First-principles data

Q: What does r²SCAN give for LuZnPO (R-3m)?
A: The ion-clamped dielectric constant (r²SCAN) is 7.79.

Q: What does r²SCAN give for KNaCu6S4 (No. 8)?
A: The ion-clamped dielectric constant (r²SCAN) is 7.76.

Q: What does r²SCAN give for Na2SbAsSe4 (P-1)?
A: The ion-clamped dielectric constant (r²SCAN) is 8.51.

Task: estimate the r²SCAN result for ZnSiAs2 (No. 115).
Answer: ion-clamped dielectric constant (r²SCAN) 11.47
In experiments on ZnSiAs2 (I-42d), the electronic permittivity is 10.475 (along c).

Q: What does r²SCAN give for Fe3RuS8 (No. 148)?
A: The ion-clamped dielectric constant (r²SCAN) is 14.98.

Q: What does r²SCAN give for CaScB3O7 (No. 4)?
A: The ion-clamped dielectric constant (r²SCAN) is 3.47.

Task: estimate the r²SCAN result for YAP (YAlO3).
Answer: ion-clamped dielectric constant (r²SCAN) 3.84
Measurements on it find an electronic permittivity of 3.625 (orthorhombic distorted perovskite (Pbnm), single crystal, along b, 300 K, spectroscopic ellipsometry).

Task: estimate the r²SCAN result for RbBaSnNbO6 (No. 216).
Answer: ion-clamped dielectric constant (r²SCAN) 4.60

Q: What does r²SCAN give for baddeleyite (ZrO2)?
A: The ion-clamped dielectric constant (r²SCAN) is 4.88.
Experiment gives ZrO2 (phase not stated) an electronic permittivity of 4.8 (refractive index squared).

Task: estimate the r²SCAN result for GaAsS3 (No. 36).
Answer: ion-clamped dielectric constant (r²SCAN) 9.02

Task: estimate the r²SCAN result for BeSeO4 (C2221).
Answer: ion-clamped dielectric constant (r²SCAN) 2.75

Task: estimate the r²SCAN result for BiTaO4 (Pnna).
Answer: ion-clamped dielectric constant (r²SCAN) 5.28

Q: What does r²SCAN give for KSbS2 (No. 15)?
A: The ion-clamped dielectric constant (r²SCAN) is 6.81.

Q: What does r²SCAN give for AgHg2GaTe4 (I-42m)?
A: The ion-clamped dielectric constant (r²SCAN) is 12.09.

Q: What does r²SCAN give for NaMgF3 (Pnma)?
A: The ion-clamped dielectric constant (r²SCAN) is 1.90.

Q: What does r²SCAN give for delafossite YCuO2 (No. 166)?
A: The ion-clamped dielectric constant (r²SCAN) is 4.63.

Q: What does r²SCAN give for anatase-type SnO2 (No. 141)?
A: The ion-clamped dielectric constant (r²SCAN) is 3.77.
Experimentally, SnO2 (P42/mnm) has an electronic permittivity of 4.1 (approximate value).

Task: estimate the r²SCAN result for YTiOF5 (No. 107).
Answer: ion-clamped dielectric constant (r²SCAN) 2.30

Q: What does r²SCAN give for ZrV2O7 (No. 15)?
A: The ion-clamped dielectric constant (r²SCAN) is 3.33.

Task: estimate the r²SCAN result for Zn2SnAs2I2 (P-4m2).
Answer: ion-clamped dielectric constant (r²SCAN) 7.19

Q: What does r²SCAN give for Mg3ZnS4 (P-43m)?
A: The ion-clamped dielectric constant (r²SCAN) is 4.13.

Task: estimate the r²SCAN result for Li2MgSe2 (No. 160).
Answer: ion-clamped dielectric constant (r²SCAN) 4.02

Task: estimate the r²SCAN result for W4Mo3Te6S8 (P-3).
Answer: ion-clamped dielectric constant (r²SCAN) 12.84

Task: estimate the r²SCAN result for As2S3 (No. 15).
Answer: ion-clamped dielectric constant (r²SCAN) 6.03
Experimentally, As2S3 (P21/c) has an electronic permittivity of 7.5.

Task: estimate the r²SCAN result for La2HgO4 (No. 164).
Answer: ion-clamped dielectric constant (r²SCAN) 4.10

Q: What does r²SCAN give for LiScO2 (No. 141)?
A: The ion-clamped dielectric constant (r²SCAN) is 3.94.

Q: What does r²SCAN give for SiO2 (No. 72)?
A: The ion-clamped dielectric constant (r²SCAN) is 2.34.
Experiment gives SiO2 (amorphous) an electronic permittivity of 2.098 (extrapolated from visible refractive index, refractive index dispersion).

Q: What does r²SCAN give for ZnB4Se3 (No. 215)?
A: The ion-clamped dielectric constant (r²SCAN) is 20.65.

Task: estimate the r²SCAN result for ZnCoRhO4 (No. 91).
Answer: ion-clamped dielectric constant (r²SCAN) 7.08

Task: estimate the r²SCAN result for GaO (Imm2).
Answer: ion-clamped dielectric constant (r²SCAN) 4.10

Q: What does r²SCAN give for Hf2O3Se (P21)?
A: The ion-clamped dielectric constant (r²SCAN) is 5.87.

Q: What does r²SCAN give for InSbO3 (No. 62)?
A: The ion-clamped dielectric constant (r²SCAN) is 5.43.